Calculations on orthorhombic Co2Sr3O5Br2 (Cmce, orthorhombic) with r2SCAN+U+rVV10 yield a heat of formation of -2.20 eV atom⁻¹.
With r2SCAN, we obtain for orthorhombic YbNaSiO4 (Pnma, orthorhombic) (remark: the magnetic order is undecided) a total magnetic moment per atom of 0.14 μB/atom.
Calculations on δ-Al3Ni2 with r2SCAN yield a total magnetic moment per atom of 0.00 μB/atom.
With r2SCAN, we obtain for orthorhombic zinc thiogallate (Imma, orthorhombic) a calculated energy gap of 0.83 eV.
With r2SCAN, we obtain for ZrTi2Nb2N5 (P-6m2) a modulus of rigidity (G) of 197 GPa and a Young's modulus of elasticity of 484 GPa.
Calculations on Y3GaO6 (Ia-3) with r2SCAN yield a heat of formation of -3.31 eV atom⁻¹.
Calculations on trigonal Mg2Y2O5 (P-3m1, trigonal) with r2SCAN yield a calculated direct gap Eg^dir of 3.97 eV.
Calculations on trigonal iridium diselenide (P-3m1, trigonal) with r2SCAN yield an average volume per atom of 22.3 Å3/atom. Measurements on IrSe2 (Pnma) find a volume of 19.35 Å³/atom (diffraction).
Calculations on triclinic Co3NiS4 (P1, triclinic) with r2SCAN+rVV10 yield a D_calc of 5.53 g cm⁻³, a ΔE vs. competing phases of 33 meV/atom, a cohesive energy of 4.49 eV atom⁻¹ and an electronic density of states at the Fermi level N(EF) of 0.23 per eV per atom.
Calculations on Li5Co5Fe2Al2O14 (P2/m) with the RPA on the spins' coupling (on r2SCAN+U's orbitals) yield a RPA ferromagnetic stabilization energy of -62 meV per magnetic atom.
Calculations on triclinic lanthanum cobaltite (P-1, triclinic) with r2SCANh yield a magnetization of 0.41 T and a min(E_non-FM) − EFM of 15 meV per magnetic atom. As measured, LaCoO3 (phase not stated) has a saturation moment per atom of 0.12 μB (10 K, tensile-strained epitaxial film on LSAT(110), magnetization curve).
Calculations on ZrAlSb (P4/nmm) with r2SCAN+rVV10 yield a D_calc of 6.07 g cm⁻³, a cohesive energy of 4.64 eV atom⁻¹ and an electronic density of states at the Fermi level N(EF) of 0.589 per eV per atom.